{"compound": "In2ClI", "space_group": "Amm2", "method": "DFT-LDA", "harmonic mean of the directional hole effective masses [mₑ]": 0.222}
{"compound": "C5 Hf4 W1", "space_group": "R-3m", "method": "r²SCAN", "V/N [A^3/atom]": 12}
{"compound": "ordered AsSbSe0.5Te2.5", "space_group": "Pm", "system": "(001) in-plane biaxial strain of +1%", "method": "DFT-LDA", "remark": "doubtful: the gap is so narrow that the bands may be crossed or inverted", "theoretical min. direct gap [eV]": 0.236}
{"compound": "Co5 Ge6 Hf1 Ni1", "space_group": "Cmm2", "system": "under 5 GPa pressure", "method": "WC", "near-Fermi-level density of states (DOS, window half-width ≈ 0.4 eV) [states/eV per atom]": 0.687, "spin polarization near the Fermi level [%]": 2.09, "largest single-site spin moment (m_max) [μB]": 0.166}
{"compound": "CoAg2Cu", "space_group": "Ama2", "system": "-2% uniaxial strain along [010]", "method": "EAM (force field)", "V/N [A^3/atom]": 15}
{"compound": "NaZn3B", "space_group": "P6/mmm", "system": "at 6 GPa", "method": "GGA-PBE", "V/N [A^3/atom]": 14}
{"compound": "Al2 In1 N3", "space_group": "P3m1", "system": "(0001) in-plane biaxial strain of -4.5%", "method": "DFT-LDA", "theoretical Eg [eV]": 0.9}
{"compound": "Fe1 O3 Y1", "space_group": "P63/mmc", "method": "DFT-LDA", "remark": "not the ground state; doubtful", "V/N [A^3/atom]": 12, "experimental value": "Fe1 O3 Y1 (Pnma): volume 11.19 Å³/atom (diffraction)"}